DFT results

Cs2RbTlCl4 (space group I4/mmm, no. 139), -1% uniaxial strain along [001] by HSE -> computed energy gap 4.96 eV
MgAgAs-type ScAuSn by PBE0 -> computed energy gap 0.99 eV
MoPtAl2 (space group P4/mmm, no. 123), -3% biaxial strain in the (001) plane, other dimensions held by HSE -> computed energy gap 0.00 eV
ordered GaP0.5As0.5 (space group Pmn2_1, no. 31), on the lattice of In2PAs by GGA-PBEsol -> computed energy gap 0.00 eV [experiment: unstrained GaP0.5As0.5 (alloy, F-43m): band gap 2.0 eV (300 K)]
Sb2ScAlO6 (space group R3m), +1.5% shear strain between [1-100] and [0001] by HSE -> computed energy gap 4.37 eV
TlZnRhI6 (space group P312, no. 149), on the lattice of TlCdRhI6 by r2SCAN+D3(BJ)-ATM+SOC -> computed energy gap 0.97 eV
Ca2PtSe (space group P4/mmm, no. 123) by HSE -> computed energy gap 1.57 eV
Nb3Au2 (space group I4/mmm, no. 139), +2.4% biaxial strain in the (001) plane by r²SCAN -> computed energy gap 0.00 eV
Cu2ZnSiS2Se2 (space group Fmm2, no. 42), at 4 GPa by HSE -> computed energy gap 2.16 eV
ordered Zn0.8Cd0.2S (space group I-4m2, no. 119) by PBEsol0 -> computed energy gap 3.52 eV [experiment: Zn0.8Cd0.2S (alloy, F-43m): band gap 3.25 eV (film, 190 nm, optical absorption)]
In4Al2NSbAs4 (space group Pm, no. 6) by HSEsol -> computed energy gap 0.00 eV
Ti5Te (space group Cmmm, no. 65), at 16 GPa by WC -> computed energy gap 0.00 eV